DFT results

Hg3PI3 [Pm] by r²SCAN+rVV10 => total magnetic moment per atom 0.00 Bohr magnetons per atom
BaLaAgCuO4 [P4mm] by r²SCAN => largest atom-resolved magnetic moment 0.50 μB, spontaneous magnetization 0.00 T, lowest energy among non-FM spin configurations, referenced to FM -80 meV per magnetic atom
tetragonal Ba<sub>3</sub>Hf<sub>2</sub>O<sub>7</sub> [No. 139] by HSE => computed direct band gap 5.29 eV
tetragonal NaV<sub>2</sub>F<sub>6</sub> [No. 125] by r²SCAN+U => volumetric mass density 3.31 g/cm3, decomposition energy ΔE<sub>d</sub> (compound minus competing phases) 27 meV per atom, density of states at the Fermi energy 0.15 per eV per atom
tetragonal ordered SnAs<sub>0.5</sub>P<sub>0.5</sub> [No. 123], spin polarisation off by r²SCAN => volume 22.6 Å^3/atom
orthorhombic C<sub>2</sub>SbH<sub>7</sub> [No. 31] by r²SCAN+D4 => volume 12.6 Å^3/atom
monoclinic PbGeS<sub>3</sub> [No. 14] by r²SCAN+rVV10 => volumetric mass density 5.02 g/cm3, decomposition energy ΔE<sub>d</sub> (compound minus competing phases) -14 meV per atom, atomization energy per atom 3.82 eV/atom [expt.: density = 5.05 g/cm³ (monoclinic)]
orthorhombic lithium peroxide [No. 58] by r²SCAN => volume 8.9 Å^3/atom [expt.: Li2O2 (P63/mmc): volume = 8.47 Å³/atom (diffraction)]